B3LYP predicts that scheelite-type BaWO₄ (space group I4₁/a) (remark: the highest of several in any direction) has a LO phonon at Γ of 896 cm⁻¹. SCAN gives tetragonal TlInSe2 (space group I4/mcm) a bulk modulus of 29 GPa. As measured, SrAl2O4 (P21) has a formation enthalpy of -2338.9 kJ/mol (298 K). B3LYP predicts that SrAl2O4 (space group P21) has a formation energy of -3.4 eV per atom. As measured, NbCr2 (Fd-3m) has a = 6.971 Å (MgCu2 type). r2SCAN gives cubic Laves phase NbCr₂ a lattice constant a of 6.911 Å. PBE gives Rb2CO3 (space group P21/c) a lattice constant a of 5.968 Å, a lattice constant c of 7.702 Å and a cell angle β of 95.41 degrees. Experiment gives Tl (P63/mmc) a = 3.46, c = 5.52 Å (hcp, 298 K). rev-vdW-DF2 predicts that hcp Tl has a lattice constant a of 3.529 Å and a lattice constant c of 5.575 Å. G0W0@HSE06 gives wüstite (FeO) (on the r2SCAN+U structure) a theoretical band gap of 2.4 eV. r2SCAN0 predicts that tetragonal Sr₂CuO₂Cl₂ (space group I4/mmm) has a formation energy of -2.5 eV per atom. Experimentally, Bi4GeTe7 (P-3m1) has a = 4.348 Å (trigonal). OFR2 gives Bi4GeTe7 (space group P-3m1) a lattice constant a of 4.340 Å and a lattice constant c of 24.232 Å. Measurements on SnO2 (P42/mnm) find a static permittivity of 14 (cassiterite, natural mineral, dielectric-liquid separation method). r2SCAN+rVV10 predicts that rutile SnO₂ has a static dielectric constant of 11. Experimentally, Ni2TiGa (Fm-3m) has a formation enthalpy of -170 kJ/mol (298 K, direct reaction calorimetry). PET-OMATPES (a learned potential that was trained on r2SCAN), at its own relaxed structure and not DFT's predicts that L21 Ni₂TiGa has a formation energy of -0.5 eV per atom. As measured, MgTi2O5 (Cmcm) has a band gap of 3.4 eV (pseudobrookite). mBJ predicts that karrooite (MgTi2O5) (space group Cmcm) (on the r2SCAN structure) has a theoretical band gap of 3.8 eV. As measured, SbTeI (C2/m) has a = 13.698, b = 4.229, c = 9.191 Å (monoclinic, single crystal, single-crystal XRD, on the paper's own axes). r2SCAN predicts that monoclinic SbTeI (space group C2/m) has a lattice constant a of 14.335 Å, a lattice constant c of 9.618 Å and a cell angle β of 129.98 degrees. G0W0@r2SCAN gives monoclinic Ca₅(BO₃)₃F (space group Cm) (on the r2SCAN structure) a theoretical band gap of 7.3 eV. Experiment gives HfB2 (P6/mmm) a shear modulus of 228 GPa, a Young's modulus of 520 GPa (approximate value) and a Poisson's ratio of 0.12 (polycrystal). HSE06+D3 gives AlB2-type HfB₂ an isotropic shear modulus of 285 GPa, an isotropic Young's modulus of 636 GPa, an isotropic Poisson's ratio of 0.117, an elastic constant C11 of 680 GPa, an elastic constant C12 of 59.7 GPa and an elastic constant C13 of 127 GPa. As measured, CsSnI3 (Pnma) has a volume of 43.59 Å³/atom (300 K, diffraction). RPBE predicts that yellow-phase CsSnI₃ has a volume of 53 Å³ per atom. Measurements on NaCrSi2O6 (C2/c) find an ordered moment of 2.3 μB (for Cr). PBE+U gives monoclinic NaCrSi₂O₆ (space group C2/c) a spin moment of Cr of 2.44 μB. In the lab, Mn2O3 (Pbca) shows an ordered moment of 3.5 μB (for Mn, 2 K, neutron powder diffraction). rev-vdW-DF2 predicts that Mn2O3 (space group Pbca) has a spin moment of Mn of 3.17 μB. PBE0 gives monoclinic Li₂In₂SiS₆ (space group Cc) a formation energy of -1.0 eV per atom. In the lab, ZnSnAs2 (I-42d) shows a Young's modulus of 97.7 GPa. HSEsol predicts that chalcopyrite ZnSnAs₂ has an isotropic shear modulus of 36.9 GPa, an isotropic Young's modulus of 93.3 GPa, an isotropic Poisson's ratio of 0.265, an elastic constant C11 of 98.2 GPa, an elastic constant C12 of 49.8 GPa and an elastic constant C13 of 49.7 GPa. SCAN predicts that cubic YbB₆ (space group Pm3̄m) has a volume of 10 Å³ per atom. In experiments on LiLuF4 (I41/a), a = 5.132, c = 10.59 Å (scheelite type). vdW-DF2 gives tetragonal LiLuF₄ (space group I4₁/a) a lattice constant a of 5.212 Å and a lattice constant c of 10.798 Å. In experiments on V2O5 (Pmmn), the volume is 12.65 Å³/atom (diffraction). PBEsol predicts that alpha-V₂O₅ (space group Pmmn) has a volume of 13 Å³ per atom. In the lab, OsSi (P213) shows a volume of 13.22 Å³/atom (diffraction). BEEF-vdW predicts that FeSi-type OsSi (space group P2₁3) has a volume of 14 Å³ per atom.